{"formula": "zirconium trichloride", "sg": "No. 167", "xc": "r2SCAN+D4", "average volume per atom [Å³ per atom]": 28.4, "measured": "ZrCl3 (C2/m): volume 40.84 Å³/atom (diffraction)"}
{"formula": "TiNa₃RbS₄", "sg": "No. 160", "xc": "an optimally tuned hybrid (PBE-based)", "tuned amount of Fock exchange in the short range [%]": 37.2, "Wannier spread Ω of the orbital used for tuning [Å²]": 7.00}